[PBEsol] O3SnTi in P21/m, (010) face, film 3.7 angstroms in thickness: valence band maximum below the vacuum level = 6.09 eV
[PBEsol] InMg2Pt2Zn in P-4m2 (remark: doubtful): mean density of states in a window of roughly ±0.4 eV centred on EF = 0.402 states/eV per atom, MgPtIn–MgPtZn mixing energy (F-43m endmembers as reference) = 23.20 meV atom⁻¹
[WC] α-cristobalite BeF2, (001) face, film 5.0 angstroms in thickness (remark: doubtful: it includes the strain energy of another functional's geometry): surface energy σ = 1.03 J/m^2
[vdW-DF3-opt2] AuC2Hf4Zn in P-6m2: mean density of states in a window of roughly ±0.2 eV centred on EF = 0.615 states/eV per atom
[r2SCAN] AgAl2Ni in P4/mmm, Fe-on-Ni substitution (FeNi), sublattice concentration 1/8 (remark: doubtful): M_tot per cell = 1.991 μ_B
[PBEsol+DMFT] CuCr5Se8 in I-4m2, neutral Se vacancy (next to 3 Cr and 1 Cu), 28-atom cell: largest long-lived d-shell local moment in the paramagnetic state = 4.031 μ_B, largest instantaneous d-shell moment m_inst = 4.165 μ_B
[r2SCAN] Y5GaAl4 in P4/mmm, (110) surface, 10.1 Å film: average nearest-neighbor distance = 3.088 Å, extent of the slab's atomic coordinates along the surface normal = 8.151 Å, shortest interatomic distance = 3.049 Å
[r2SCAN] As3In8N3P2 in Pm, Se-on-P substitution (SeP) (site 2 of 2), sublattice concentration 1/4: substitution energy E_sub = -0.93 eV
[MS1] AuPSr in P-6m2, (11-20) face, film 4.3 angstroms in thickness: valence band maximum below the vacuum level = 3.07 eV
[PBEsol] LaRuCoB2 in I-4m2, neutral La interstitial, 25-atom cell: mean density of states in a window of roughly ±0.4 eV centred on EF = 0.463 states/eV per atom
[r2SCAN] AlRuZr in P31m, neutral Zr vacancy defect (VZr), 27-atom host supercell: mean outward relaxation of the nearest neighbours around the defect = -0.048 Å, maximum host-atom displacement = 0.245 Å
[r2SCAN+rVV10] CuNiSn2 in P-3m1: cell volume per atom = 17.5 Å3/atom
[BEEF-vdW] 2H-NbS2, Bi-on-S substitution (BiS), sublattice concentration 1/16: substitution energy E_sub = 1.85 eV
[r2SCAN+SOC] S3Sc4Se in Cmmm, Cl-on-S substitution (ClS) (site 1 of 2), sublattice concentration 1/12: mean density of states in a window of roughly ±0.4 eV centred on EF = 0.505 states/eV per atom
[SOGGA] Bi3Pd12Zr in P4/mmm, neutral Pd vacancy defect (VPd) (site 3 of 5), vs. pure elements, 32 atoms/cell (remark: doubtful: it includes the strain energy of another functional's geometry): defect formation energy = 1.17 eV
[HSE06] Au4YZn3 in R-3m: mean density of states in a window of roughly ±0.2 eV centred on EF = 0.328 states/eV per atom
[HSE06] InNi3 in P63/mmc: mean density of states in a window of roughly ±0.4 eV centred on EF = 0.367 states/eV per atom, largest single-site spin moment (m_max) = 0.671 μ_B
[LAK] Al3S6Y2 in C2 (remark: doubtful: it includes the strain energy of another functional's geometry): heat of formation = -1.34 eV/atom
[PET-OMat-S (machine-learned potential)] CsCuLa2Se4 in Cmcm, Sb-on-Se substitution (SbSe) (next to 1 Cu), sublattice concentration 1/16: substitution energy E_sub = 2.83 eV
[optB88-vdW] C2Ga2Mo3V in P3m1, neutral Mo vacancy defect (Va(Mo)) (site 2 of 3), 32-atom host supercell (remark: doubtful: the average over energy may be far from the value at the Fermi level itself, and can even change the other way): mean density of states in a window of roughly ±0.4 eV centred on EF = 0.592 states/eV per atom
[HISS] chalcopyrite AgGaSe2 in I-42d, Cu substituting for Ga, 1 in 8: computed ε(lowest unoccupied) − ε(highest occupied) = 0.000 eV
[vdW-DF3-opt2] Ta8Cr in I4/mmm, (110) surface, 13.8 Å film: electron work function = 4.95 eV
[r2SCAN] CoGeSiTi in Pmn21, (100) face, film 7.6 angstroms in thickness: surface energy σ = 1.49 J/m^2
[HSE06] Cl6LaRb3 in C2/m, (010) face, film 8.0 angstroms in thickness: electron affinity χ = 1.57 eV
[HSE06+D3] MoSe2Te2W in C2/m, 2D slab, 2 ML: average nearest-neighbor distance = 2.576 Å, geometric thickness (center to center of the outermost atoms) = 10.15 Å, average interlayer spacing = 6.603 Å
[HISS] F2Fe in C2/m, (110) face, film 9.2 angstroms in thickness (remark: not the ground state; doubtful: this k-mesh is coarse for a metal): electron affinity χ = 2.11 eV
[PBEsol] Mn2Ni3Si in P63/mmc, Sn substituting for Si, 1 in 6: mean density of states in a window of roughly ±0.4 eV centred on EF = 0.704 states/eV per atom, spin polarization around the Fermi energy = -23.37 %, M_tot per cell = 47.82 μ_B, largest single-site spin moment (m_max) = 3.498 μ_B
[HSE06] Si4W3 in I4/mmm: computed bandgap = 0.00 eV
[HSEsol] F6LiNaTi in P312 (remark: doubtful): directional harmonic mean hole mass ⟨1/mh*⟩⁻¹ = 2.346 m0
[rev-vdW-DF2] Mo2Nb5Ti5 in C2/m: mean density of states in a window of roughly ±0.4 eV centred on EF = 1.454 states/eV per atom
[HSE06] Fe2Ge2Yb in I4/mmm, (100) face, film 7.7 angstroms in thickness: computed bandgap = 0.00 eV [lab value: bulk Fe2Ge2Yb (I4/mmm): band gap 0 eV (a metal, no gap)]
[HSE06] FeIrSi2Y in I-4m2, Al-on-Fe substitution (AlFe), sublattice concentration 1/5: substitution energy E_sub = -0.76 eV